{"formula": "tungsten ditelluride", "case": "sheet, uniaxial strain of +1.5% parallel to the shortest primitive vector", "xc": "PBE", "hole mass (harmonic mean over directions) [m_e]": 0.397, "energy relative to the unstrained cell [meV/atom]": 2.079, "uniaxial stress, positive in tension [N/m]": 1.210}
{"formula": "ordered PbS0.75Se0.25", "sg": "R-3m", "case": "under uniaxial strain of -0.8% in the [0001] direction", "xc": "PBE", "lattice constant a [Å]": 4.296, "lattice constant c [Å]": 41.65, "density [g/cm³]": 7.511, "mean distance to the nearest neighbour [Å]": 3.017, "shortest distance from S to its first shell of neighbours [Å]": 3.007, "longest distance from S to its first shell of neighbours [Å]": 3.010}
{"formula": "HfMoSe2Te2", "case": "sheet", "xc": "PBE", "work function [eV]": 4.79}
{"formula": "NbMnIrNi", "sg": "Pmm2", "case": "under uniaxial strain of -1% in the [100] direction", "xc": "PBEsol", "volume [Å³ per atom]": 13.4}
{"formula": "SnSi5Ge6", "sg": "Pm", "xc": "LDA", "hole mass (harmonic mean over directions) [m_e]": 0.126}
{"formula": "TbMnSi", "sg": "Pnma", "experimental value": "a = 6.992, b = 4.086, c = 7.974 Å (diffraction, on the paper's own axes)", "xc": "PBE", "lattice constant a [Å]": 6.996, "lattice constant b [Å]": 4.128, "lattice constant c [Å]": 7.730}
{"formula": "AgCd2CCl", "sg": "P4/mmm", "case": "strained +0.75% in shear between [100] and [001]", "xc": "PBEsol+D3(BJ)", "calculated smallest direct gap [eV]": 0.757}
{"formula": "hafnium nitride", "sg": "P63/mmc", "experimental value": "HfN (Fm-3m): volume 11.53 Å³/atom (diffraction)", "xc": "PBE", "volume [Å³ per atom]": 12.2}